Calculated properties

| compound | symmetry | system | method | remark | result | experiment |
|---|---|---|---|---|---|---|
| Cs2InBr4Cl | I4mm | - | LDA | doubtful: it includes the strain energy of another functional's geometry | ΔEf -1.65 eV per atom | - |
| YGaCl6 | Fm-3m | - | r²SCAN | doubtful | mh* (harmonic average over directions) 1.558 mₑ | - |
| Fe2CoMn3 | P2/m, No. 10 | - | AM05 | - | magnetic moment per atom 0.00 μB per atom | - |
| In5GaP2As4 | P4mm, No. 99 | at 1.5 GPa | r²SCAN | - | volume 21.3 A^3/atom | - |
| PdPt3Al8 | Pm-3m, No. 221 | - | SevenNet-l3i5 (machine-learned potential) | - | volume 17.5 A^3/atom | - |
| BeMg4S5 | R3m, No. 160 | - | PBEsol | - | ΔEf -1.28 eV per atom | - |
| Cd3Be5S4Se4 | P3m1, No. 156 | - | MACE-MPA-0 (machine-learned potential) | - | lowest optical-branch frequency at the BZ center (negative for an imaginary mode) 16.02 cm⁻¹ | - |
| C3H9ISn | P21/m, No. 11 | - | HSE06+BSE | - | binding energy Eb of the lowest-energy direct exciton 1.448 eV; refractive index at λ = 589 nm from the Bethe–Salpeter equation 1.930 | - |
| Mg2Zn4Se5Te | Cm, No. 8 | +2% biaxial strain in the (100) plane | PBEsol | - | calculated bandgap energy 1.00 eV | - |
| CaHF | F-43m, No. 216 | - | SCAN+rVV10 | - | volume 13.2 A^3/atom | - |
| SrPtO3 | P6322 | on the lattice of CaPtO3 | evGW0@r2SCAN | - | calculated bandgap energy 4.66 eV | - |
| CrBiSe2 | R-3m, No. 166 | - | r²SCAN | - | magnetic moment per atom 0.00 μB per atom | - |
| Pb5Ge4Si7 | Pm, No. 6 | - | vdW-DF-C09 | - | density of states N(E) averaged over approximately EF ± 0.4 eV 0.226 states/eV per atom | - |
| GaAl3P2Sb2 | Cm | +2% biaxial strain in the (001) plane | PBEsol | - | strain energy Es 7.061 meV per atom; avg. in-plane stress (+ = tension) 2.271 GPa | - |
| MnFeIr2Co2In2 | I222, No. 23 | - | vdW-DF2 | - | density of states N(E) averaged over approximately EF ± 0.4 eV 0.607 states/eV per atom; spin polarisation near the Fermi level 6.12 %; maximum spin magnetic moment on a single atom 3.213 μ_B | - |
| V5Ta | P-62m | - | PBEsol | - | density of states N(E) averaged over approximately EF ± 0.2 eV 1.589 states/eV per atom | - |
| L12 CrPt3 | - | - | HSE12s | - | volume 14.8 A^3/atom | volume 14.52 Å³/atom (diffraction) |
| Cu2SiSeS2 | Cc | - | r²SCAN | - | mh* (harmonic average over directions) 0.525 mₑ; arithmetic mean of the Voigt and Reuss shear moduli 37.00 GPa; E_Hill 96.66 GPa; Poisson's ratio (Voigt–Reuss–Hill average) 0.306; polycrystalline longitudinal sound velocity 5.433 km s⁻¹ | - |
| Ti3Nb2V2N7 | R3m, No. 160 | +2.25% biaxial strain in the (0001) plane, other dimensions held | PBEsol | - | calculated bandgap energy 0.00 eV | - |
| CsZn4N2As | P4/mmm, No. 123 | - | PBEsol | - | arithmetic mean of the Voigt and Reuss shear moduli 25.71 GPa; E_Hill 67.18 GPa; elastic modulus C11 138.2 GPa; elastic modulus C12 38.97 GPa; elastic modulus C13 23.57 GPa; elastic modulus C33 88.17 GPa | - |
| USbBi | P4/nmm, No. 129 | - | HSE06 | - | calculated bandgap energy 0.00 eV | - |
| NaMnO2 | P2/c, No. 13 | - | AM05 | - | maximum spin magnetic moment on a single atom 3.457 μ_B | NaMnO2 (C2/m): ordered moment 2.92 μB (for Mn) |
| BaSnS3 | Cmcm | - | r²SCAN | - | ΔEf -1.27 eV per atom | - |
| Li8Cu | C2/m, No. 12 | - | PET-OMat-S (machine-learned potential) | - | lowest optical-branch frequency at the BZ center (negative for an imaginary mode) 66.88 cm⁻¹ | - |